DFT results

crystal & space group & case & measured & theory & remark & result \\
\hline
orthorhombic Ca$_2$PN$_3$ & #64 & - & - & optPBE-vdW & doubtful & hole eff. mass (directional harmonic avg.) 0.757 m₀ \\
moganite (silica) & - & - & volume 12.67 Å³/atom (298 K, diffraction) & PET-MAD-S 1.6 (machine-learned potential) & - & volume 12.7 Å³/atom \\
Rh3Mg2In & P4/mmm & - & - & SevenNet-0 (machine-learned potential) & - & formation energy -0.53 eV/atom \\
trigonal Ba$_3$PbSn$_2$O$_9$ & #164 & - & - & DFT-HSE06 & - & lattice parameter along the a axis 5.899 Å; c-axis length 7.229 Å; ρ 7.628 g/cc; average nearest-neighbor distance 2.241 Å \\
tetragonal Co$_2$CuIn$_2$ & #139 & +2.4% uniaxial strain along [100], other dimensions held & - & DFT-PBEsol & - & theoretical VBM–CBM gap 0.00 eV \\
orthorhombic CsLaCdSe$_3$ & #63 & - & - & PET-OMat-S (machine-learned potential) & - & softest optical mode frequency at q = 0 (negative if unstable) 25.50 1/cm \\
Lu4CO3 & Cmmm & -4.5% biaxial strain in the (001) plane & - & DFT-r2SCAN & - & lattice parameter along the a axis 6.405 Å; b-axis lattice constant 9.047 Å; c-axis length 3.462 Å; ρ 12.58 g/cc; average nearest-neighbor distance 2.259 Å; shortest O–X distance (X in the first shell) 2.262 Å \\
orthorhombic HgVS$_2$ & #26 & spins ferromagnetic & - & optB86b-vdW & - & D(E) averaged from about 0.4 eV below to about 0.4 eV above E$_F$ 0.500 states/eV per atom; spin polarization ratio near the Fermi energy -20.61 %; largest on-site spin moment 0.517 μB \\
antiperovskite Ca$_3$SnO & - & +1.5% biaxial strain in the (110) plane & - & DFT-HSE06 & - & theoretical smallest direct gap 0.426 eV; strain energy 3.998 meV per atom; mean biaxial stress (tension positive) 2.031 GPa \\
Al2Si2S5O & Cm & - & - & PBEsol+D3(BJ) & - & theoretical smallest direct gap 2.182 eV \\
ScMnGe & P4/nmm & - & - & SevenNet-l3i5 (machine-learned potential) & - & formation energy -0.60 eV/atom \\
baddeleyite titanium dioxide & - & +2% uniaxial strain along [010] & unstrained TiO2 (P21/c): volume 8.68 Å³/atom (diffraction) & DFT-PBEsol & - & volume 9.6 Å³/atom \\
tetragonal Au$_2$CoSn & #123 & - & - & DFT-PBEsol & - & magnetic moment 0.38 μB/atom \\
trigonal ordered CdSe$_{0.25}$Te$_{0.75}$ & #156 & - & - & DFT-PBEsol & - & theoretical VBM–CBM gap 0.32 eV \\
trigonal potassium hexafluorotechnetate(IV) & #164 & - & - & DFT-r2SCAN & - & formation energy -2.65 eV/atom \\
Hf2Ti4NiSb & Pm & -0.8% biaxial strain in the (100) plane & - & CHGNet 0.3.0 (machine-learned potential) & - & strain energy 1.617 meV per atom; mean biaxial stress (tension positive) -1.798 GPa \\
cubic ReSTe & #216 & - & a = 10.057 Å (diffraction) & DFT-r2SCAN & - & lattice parameter along the a axis 10.14 Å; ρ 8.825 g/cc; average nearest-neighbor distance 2.494 Å; shortest Re–X distance (X in the first shell) 2.331 Å; maximum first-shell bond length around rhenium 2.331 Å \\
tetragonal Zn$_2$PbSe$_4$ & #82 & - & - & DFT-HSE06 & - & theoretical VBM–CBM gap 0.86 eV \\
trigonal In$_6$Se$_5$S & #156 & - & - & DFT (LDA) & - & theoretical VBM–CBM gap 0.21 eV \\
zinc-blende boron nitride & - & - & volume 5.91 Å³/atom (diffraction) & DFT-r2SCAN & - & volume 5.9 Å³/atom \\
rhombohedral ScSiSe$_3$ & #148 & - & - & r2SCAN+D3(BJ) & - & volume 24.2 Å³/atom \\
monoclinic Cr$_2$TiNbN$_4$ & #10 & spins up-up-down & - & DFT-PBEsol & - & magnetic moment 0.15 μB/atom \\
Ge4STe3 & R3m & - & - & DFT-HSE06 & - & volume 26.4 Å³/atom \\
orthorhombic Au$_6$PbBi & #25 & - & - & DFT-r2SCAN & - & D(E) averaged from about 0.2 eV below to about 0.2 eV above E$_F$ 0.307 states/eV per atom; shear modulus (VRH average) 15.63 GPa; aggregate Young's modulus Y (VRH) 44.38 GPa; Poisson's ratio ν$_H$ in the Hill approximation 0.420; longitudinal sound velocity v$_l$ (polycrystalline) 2.683 km/s; v$_t$ (polycrystal) 0.998 km/s \\
cubic HfCrRuAl & #216 & spins up-up-down-down & - & DFT (LDA) & - & largest on-site spin moment 2.321 μB; energy relative to the ferromagnetically initialized state 150.3 meV per Cr atom \\
tetragonal AgNi$_2$AlTe$_4$ & #121 & - & - & DFT (LDA) & - & volume 25.5 Å³/atom \\
monoclinic C$_6$H$_8$N$_2$O$_2$ & #14 & +2% biaxial strain in the (010) plane & - & rVV10 & - & strain energy 0.757 meV per atom; mean biaxial stress (tension positive) 0.685 GPa \\
delafossite silver indium oxide & - & -3% biaxial strain in the (11-20) plane & unstrained AgInO2 (3-layer polytype, R-3m): band gap 2.1 eV (powder, diffuse reflectance) & M06-SX & - & theoretical VBM–CBM gap 2.07 eV \\
monoclinic Ca$_3$La$_6$BC$_2$Ge$_3$ & #12 & - & - & MACE-MPA-0 (machine-learned potential) & - & formation energy -0.30 eV/atom \\
GeH4 & P212121 & - & - & GW (G₀W₀@HSE06) & - & theoretical VBM–CBM gap 9.45 eV \\
orthorhombic aluminum tetraoxycarbide & #36 & +0.5% uniaxial strain along [001] & unstrained Al4CO4 (Cmc21): volume 12.46 Å³/atom (diffraction) & DFT-PBEsol & - & volume 12.6 Å³/atom \\
orthorhombic Nb$_2$Ni & #65 & Amm2 order & - & DFT-r2SCAN & - & D(E) averaged from about 0.4 eV below to about 0.4 eV above E$_F$ 1.044 states/eV per atom; energy difference ΔE with respect to the Fmmm ordered configuration 94.38 meV per atom \\